Calculated properties

[r2SCAN meta-GGA] AgInSr₂ in Fm3̄m, #225: volume = 31.8 Å3/atom
[r2SCAN meta-GGA] Ge₃PRh₆Zr in P6̄m2, #187: volume = 14.7 Å3/atom
[r2SCAN meta-GGA] bcc indium: volume = 26.6 Å3/atom [measured: In (I4/mmm): volume 26.14 Å³/atom (diffraction)]
[r2SCAN meta-GGA] InPdRh₂Sc₄ in R3̄m, #166: volume = 18.3 Å3/atom
[r2SCAN meta-GGA] Co₃Ir₃W₂ in Pm, #6: volume = 13.2 Å3/atom
[r2SCAN meta-GGA] Li₃O₆RhTl₂ in C2/m, #12: volume = 11.3 Å3/atom
[r2SCAN meta-GGA] CuF₅Zn in P2₁/c, #14: volume = 11.5 Å3/atom
[r2SCAN meta-GGA] Ga₂Ni₃PtY₂ in P3m1, #156: volume = 17.0 Å3/atom